DFT results

PW91 gives ε-Ag3Sn [Pmmn] (+0.8% biaxial strain in the (010) plane) a DOS within ~0.2 eV of E_F of 0.281 states/eV per atom.
DFT (r2SCAN) gives C1 Hf1 N1 Nb1 [No. 160] (ε_[0001] = -1.5%, uniaxial) a DOS within ~0.2 eV of E_F of 0.324 states/eV per atom and an average electron speed at the Fermi level of 6.778 10⁵ m/s.
DFT-LDA gives Nb2CIn MAX phase [No. 194] a DOS within ~0.2 eV of E_F of 0.464 states/eV per atom.
DFT (PBEsol) predicts that Nb1 Si2 Ta1 [No. 25] has a DOS within ~0.2 eV of E_F of 0.383 states/eV per atom and an average electron speed at the Fermi level of 6.819 10⁵ m/s.
DFT-LDA gives Hf1 N3 Ta2 [No. 174] (lattice parameters set to Ta2NbN3 values) a DOS within ~0.2 eV of E_F of 0.223 states/eV per atom.
DFT (PBE) gives beta-AuCd a DOS within ~0.2 eV of E_F of 0.252 states/eV per atom and an average electron speed at the Fermi level of 15.07 10⁵ m/s.
DFT (PBEsol) predicts that Ni1 Si1 [No. 59] (+2.4% (010) biaxial strain) has a DOS within ~0.2 eV of E_F of 0.291 states/eV per atom, an average electron speed at the Fermi level of 5.828 10⁵ m/s, a ΔE vs. the undeformed cell of 8.178 meV/atom and a mean biaxial stress (tension positive) of 4.643 GPa.
vdW-DF-cx gives Hg1 Pb1 Se2 [No. 99] (at 2 gigapascals) (remark: doubtful) a DOS within ~0.2 eV of E_F of 0.236 states/eV per atom and an average electron speed at the Fermi level of 6.781 10⁵ m/s.
DFT (PBE) predicts that W2O3S3 [Cmm2] (at 1 GPa) (remark: doubtful) has a DOS within ~0.2 eV of E_F of 0.114 states/eV per atom.
DFT (PBEsol) predicts that C1 Hf1 N1 V1 [No. 160] (ε_[1-100] = +1%, uniaxial) has a DOS within ~0.2 eV of E_F of 0.448 states/eV per atom, an average electron speed at the Fermi level of 4.041 10⁵ m/s, a ΔE vs. the undeformed cell of 1.368 meV/atom and a uniaxial stress (+ tensile, − compressive) of 4.442 GPa.
SCAN predicts that rock-salt TiN [Fm-3m] (-1% biaxial strain in the (001) plane) has a DOS within ~0.2 eV of E_F of 0.404 states/eV per atom and an average electron speed at the Fermi level of 7.356 10⁵ m/s.
DFT-LDA predicts that B1 Ga1 In1 Sb3 [No. 156] has a DOS within ~0.2 eV of E_F of 0.123 states/eV per atom.
DFT (PBE) predicts that Al2 Nb1 Ni1 [No. 139] has a DOS within ~0.2 eV of E_F of 0.839 states/eV per atom and an average electron speed at the Fermi level of 2.771 10⁵ m/s.
PW91 predicts that Co1 Pt1 [No. 221] has a DOS within ~0.2 eV of E_F of 1.645 states/eV per atom, an average electron speed at the Fermi level of 2.515 10⁵ m/s, a spin polarisation near the Fermi level of -85.91 % and a largest on-site spin moment of 1.938 μ_B. Experimentally, Co1 Pt1 (P4/mmm) has an ordered moment of 1.7 μB (powder, for Co, neutron diffraction).
WC predicts that C2 Nb1 Ti1 [No. 123] has a DOS within ~0.2 eV of E_F of 0.317 states/eV per atom and an average electron speed at the Fermi level of 6.300 10⁵ m/s.
DFT (r2SCAN) predicts that As1 Ti1 [No. 225] has a DOS within ~0.2 eV of E_F of 0.765 states/eV per atom and an average electron speed at the Fermi level of 4.513 10⁵ m/s.